Computed values

Task: estimate the r²SCAN+rVV10 result for LiSbBr4 (Pnna).
Answer: formation energy -0.97 eV/atom

Q: What does r²SCAN+rVV10 give for K<sub>2</sub>HgSn (Cmcm, orthorhombic)?
A: The formation energy is -0.32 eV/atom.

Task: estimate the r²SCAN+rVV10 result for BaMgSbAs (Imm2, orthorhombic).
Answer: formation energy -1.05 eV/atom

When BP (F-43m) is measured, the formation enthalpy is -115 kJ/mol (give or take 0.024, from β-rhombohedral boron and white phosphorus, at 298 K, by fluorine combustion calorimetry).
Task: estimate the PBE0 result for wurtzite BP (P63mc).
Answer: formation energy -0.48 eV/atom

In the lab, Ni(OH)2 (P-3m1) shows a formation enthalpy of -128.6 kcal/mol, or -1.115 eV/atom (C6 type, 298 K).
Q: What does r2SCAN meta-GGA give for β-nickelous hydroxide?
A: The formation energy is -1.10 eV/atom.

Task: estimate the r2SCAN meta-GGA result for K<sub>5</sub>Nb<sub>3</sub>O<sub>10</sub> (R3m, rhombohedral).
Answer: formation energy -2.53 eV/atom

Task: estimate the DFT (PBEsol) result for Mg<sub>2</sub>Ir<sub>3</sub>Si (P6<sub>3</sub>/mmc, hexagonal).
Answer: formation energy -0.51 eV/atom

Q: What does vdW-DF3-opt2 give for ZrH<sub>2</sub>O (P6<sub>3</sub>/mmc, hexagonal)?
A: The formation energy is -1.45 eV/atom.

Task: estimate the r²SCAN+rVV10 result for NiSi<sub>2</sub>P<sub>2</sub> (P2<sub>1</sub>/c, monoclinic).
Answer: formation energy -0.15 eV/atom

Q: What does r2SCAN meta-GGA give for TbPdCuP2 (I-4m2)?
A: The formation energy is -0.87 eV/atom.

Task: estimate the r2SCAN meta-GGA result for VNi<sub>4</sub>P<sub>16</sub> (C2/c, monoclinic).
Answer: formation energy -0.35 eV/atom

Q: What does r2SCAN meta-GGA give for SmRhO<sub>3</sub> (Pnma, orthorhombic)?
A: The formation energy is -2.40 eV/atom.

Task: estimate the r²SCAN+rVV10 result for MgHfGe<sub>2</sub>Te<sub>6</sub> (R3, rhombohedral).
Answer: formation energy -0.52 eV/atom

Q: What does r2SCAN meta-GGA give for Be<sub>7</sub>Al<sub>2</sub>S<sub>10</sub> (C2, monoclinic)?
A: The formation energy is -1.20 eV/atom.

Task: estimate the optB86b-vdW result for Cd(OH)F (Pmn21).
Answer: formation energy -1.58 eV/atom

Q: What does rev-vdW-DF2 give for TaW<sub>2</sub>Te<sub>6</sub> (Cm, monoclinic)?
A: The formation energy is -0.13 eV/atom.